DFT results

TaNb2Pt3 [P4/mmm] was studied in PBEsol+DMFT, where its max. long-lived d moment (PM state) equals 0.109 Bohr magnetons, its max. instantaneous d moment equals 1.724 Bohr magnetons and its quasiparticle mass enhancement 1/Z equals 1.055. Within PBEsol, calcia [P6₃/mmc] is found to have a K_0 of 93 GPa. Experimentally, CaO (rock salt, Fm-3m) has a bulk modulus of 112.5 GPa (298 K, adiabatic, from single-crystal elastic constants, ultrasonic pulse). Within r2SCAN, KTaO3 [Pm-3m] (+0.5% uniaxial strain along [110]) is found to have a ρ of 6.959 g/cm³, a nearest-neighbor distance averaged over all atoms of 2.163 angstrom, a distance from oxygen to the closest atom in its first coordination shell of 1.997 angstrom, a maximum first-shell O–neighbour separation r_max of 2.001 angstrom and a ⟨ε_⊥⟩ of -0.129 %. When unstrained KTaO3 (cubic, Pm-3m) is measured, the density is 7.015 g/cm³ (single crystal). Within r2SCAN, Al₆As₄PSb [P3m1] is found to have an orientationally averaged effective hole mass (harmonic average) of 0.298 mₑ. BeCdSe2 [Cm] (at 0.5 GPa) was studied in HSE06, where its computed E_gap equals 2.49 eV. YScO2 [R-3m] was studied in AM05+U, where its computed E_gap equals 0.00 eV. CaCo2GeP [I4mm] was studied in MACE-MPA-0 (machine-learned potential), where its modulus of rigidity (Hill average) equals 62.64 GPa, its VRH-averaged elastic modulus E equals 156.5 GPa, its elastic tensor component C11 equals 188.8 GPa, its elastic tensor component C12 equals 61.20 GPa, its elastic tensor component C13 equals 73.99 GPa and its elastic tensor component C33 equals 144.4 GPa. In₂SSiTe₂ [P3m1] was studied in HSE06, where its enthalpy of formation equals -0.13 eV atom⁻¹. Within SevenNet-l3i5 (machine-learned potential), TiMoGe2Si2 [Amm2] is found to have a modulus of rigidity (Hill average) of 58.33 GPa, a VRH-averaged elastic modulus E of 153.5 GPa, a Poisson's ratio (Voigt–Reuss–Hill average) of 0.316, a longitudinal sound velocity v_l (polycrystalline) of 5.806 km/s, a shear sound speed (polycrystalline) of 3.011 km/s and a Debye temperature Θ_D from the average sound velocity of 408.2 K. Within PBEsol, calcium metavanadate [C2/m] is found to have a computed E_gap of 2.79 eV. Within optB88-vdW, Pb₃SeSnTe₃ [P4/mmm] is found to have a K_0 of 40 GPa. Within WC, ordered Ge₀.₁₂₅Si₀.₈₇₅ [P-4m2] (-3% uniaxial strain parallel to [001]) is found to have an energy relative to the unstrained structure of 6.580 meV per atom and an axial stress under uniaxial loading (tensile positive) of -3.249 GPa. Au₅Sr [P6/mmm] was studied in BEEF-vdW, where its enthalpy of formation equals -0.44 eV atom⁻¹. Within HSE06, S₆WZr₂ [C2/m] is found to have a computed E_gap of 0.00 eV. Within Stillinger-Weber (force field), Hg2Cd4SeTe5 [P3m1] is found to have a volume per atom of 32.9 Å3/atom. Within mBJ, carbon [Fd-3m] ([110]–[001] shear strain: +4.5%) is found to have a computed E_gap of 4.80 eV. In the lab, unstrained C (diamond, Fd-3m) shows a band gap of 5.5 eV. Within r2SCAN+D3(BJ), AlGa3S4F4 [P3m1] is found to have a volume per atom of 19.1 Å3/atom. GePd₂S₈Si [P-1] was studied in rVV10, where its K_0 equals 47 GPa. Within PBEsol, CGeSi₃ [R3m] is found to have a near-Fermi-level density of states (DOS, window half-width ≈ 0.2 eV) of 0.153 states/eV per atom. Within HSE06, ZnZr₅ [P-62m] is found to have an enthalpy of formation of 0.00 eV atom⁻¹. AlAs₄In₄P [Imm2] was studied in SOGGA11, where its modulus of rigidity (Hill average) equals 21.51 GPa, its VRH-averaged elastic modulus E equals 57.77 GPa, its Poisson's ratio (Voigt–Reuss–Hill average) equals 0.343, its Vickers hardness H_V from an empirical formula equals 3.248 GPa and its longitudinal sound velocity v_l (polycrystalline) equals 4.234 km/s. Ba2SrAl2O6 [C2/m] was studied in r2SCAN, where its enthalpy of formation equals -2.95 eV atom⁻¹. Within HISS, Al₄SSb₄Zn [R3m] is found to have a computed direct band gap of 1.378 eV. C₂CaNi [Amm2] was studied in PBEsol, where its volume per atom equals 12.2 Å3/atom. Within rVV10, FeNi₉V₂ [Immm] is found to have a near-Fermi-level density of states (DOS, window half-width ≈ 0.4 eV) of 1.024 states/eV per atom, a degree of spin polarisation around E_F of -9.50 % and a largest atomic spin magnetic moment of 2.686 Bohr magnetons. Al₂NiPt [P4/mmm] was studied in RPA@r2SCAN, where its energy per atom referenced to the Fm-3m structure equals 32.07 meV per atom. Within LDA, CdHg2S2Se [C2] is found to have a computed direct band gap of 0.906 eV. RbS₂Y [R-3m] (P = 2 GPa) was studied in PBEsol, where its unit-cell parameter a equals 3.967 angstrom, its lattice parameter c equals 22.38 angstrom, its ρ equals 3.897 g/cm³, its nearest-neighbor distance averaged over all atoms equals 2.845 angstrom, its distance from sulfur to the closest atom in its first coordination shell equals 2.720 angstrom and its maximum first-shell S–neighbour separation r_max equals 2.720 angstrom. When RbS2Y (R-3m) at ambient pressure is measured, a = 4.044 Å (X-ray diffraction). Within r2SCAN+rVV10, LaAgMgCd4 [P4/mmm] is found to have a volume per atom of 24.7 Å3/atom. Within DD-RSH-CAM, epsilon-indium(II) selenide [P-6m2] ([1-100]–[0001] shear strain: +3.38%) is found to have a computed E_gap of 1.49 eV. In the lab, unstrained InSe (P-6m2) shows a band gap of 1.31 eV (4 K, near-band-edge photoluminescence peak). HfZrRu2P2 [P-4m2] was studied in HSE06, where its enthalpy of formation equals -0.72 eV atom⁻¹. Within SOGGA, VTe2 [P-6m2] (-1% biaxial strain in the (0001) plane) is found to have a magnetic moment of 0.29 μ_B/atom.